Calculated properties

Calculations on Ni3Ti-type Pd₃Ti with r2SCAN meta-GGA yield a formation energy from the elements of -0.67 eV atom⁻¹. Experiment gives Pd3Ti (P63/mmc) a formation enthalpy of -260 kJ/mol (powder, direct synthesis calorimetry).